Calculated properties

compound  symmetry  system  measured  method  result
FeNiGe  F4̄3m  -  -  r2SCAN  modulus of rigidity (G) 61 GPa; tensile modulus 161 GPa
ZnTe  F4̄3m  -  band gap = 2.26 eV (bulk)  HSE06  calculated electronic band gap 2.3 eV
NaSc3Ga4Hf2N10  P3m1  -  -  r2SCAN  modulus of rigidity (G) 109 GPa; tensile modulus 270 GPa
BeWN₂  P6₃mc  -  -  HSE06  calculated electronic band gap 1.9 eV
Mg₄MnTaN₆  Fdd2  -  -  r2SCAN  formation energy from the elements -1.0 eV per atom
Sm2GeSb  Cmcm  -  -  r2SCAN  average energy of a set of vacancies 1.82 eV
B2 MgAu  Pm-3m  -  volume = 17.31 Å³/atom (diffraction)  r2SCAN  volume 18 A^3/atom
GaAl₅Sb₆  P31m  -  -  HSE06 with spin-orbit coupling  HSE06 direct–fundamental gap difference including SOC 0.13 eV; HSE06 energy gap without minus with spin-orbit interaction 0.24 eV
Co₂Ni₂N  Pmma  -  -  r2SCAN  B0 204 GPa
Sc3C2  C2/m  -  -  r2SCAN  B0 101 GPa
Ga₂TiO₅  P2₁/c  (130) facet  -  r2SCAN  E_surf 1.0 J m-2
InGaAs₂  I4̄2d  -  -  HSE06  formation energy from the elements -0.4 eV per atom
BaTiN2  P4/nmm  -  -  PBEsol  modulus of rigidity (G) 48 GPa; tensile modulus 127 GPa
BeGaAlO₄  R3̄  -  -  r2SCAN  formation energy from the elements -2.8 eV per atom
Ca₃Ag₂Al₇  R3̄m  (101̄4) facet  -  r2SCAN  E_surf 1.1 J m-2
HfPd₅Sb₂  I4/mmm  -  -  r2SCAN  modulus of rigidity (G) 21 GPa; tensile modulus 55 GPa
Na₂MgAl₁₀O₁₆F₂  P3m1  -  -  r2SCAN  calculated direct band gap 4.92 eV
Zr3NbN4  Cmmm  -  -  r2SCAN  net magnetization 0.0 Bohr magnetons per atom
Hf₄B₂AsTe  Pmma  -  -  r2SCAN  density 10.95 g/cc; formation energy ΔEcp relative to the most competing phases 64 meV per atom; cohesive energy (E_coh) 6.26 eV per atom; electronic DOS g(EF) 0.37 per eV per atom
Cs₂RbCuWSeS₄  P2₁/m  -  -  PBEsol  formation energy from the elements -0.9 eV per atom
B2 ZrCo  -  -  -  r2SCAN  maximum local magnetic moment 1.50 Bohr magnetons; spontaneous magnetization 0.35 T; abs(P(EF)) 56 %; energy change from FM to the most stable non-FM ordering 16.9 meV per magnetic atom
Cr₅B₆  Cmmm  -  -  r2SCAN  formation energy from the elements -0.4 eV per atom
Ti₃TaNbC₄N  Cm  (301) facet  -  r2SCAN  E_surf 1.7 J m-2
Ca₃PbO  P6₃/mmc  H interstitial (Hᵢ)  -  r²SCAN, against HSE06's band edges  formation energy of interstitial H⁺ with the Fermi level at the valence band maximum 1.31 eV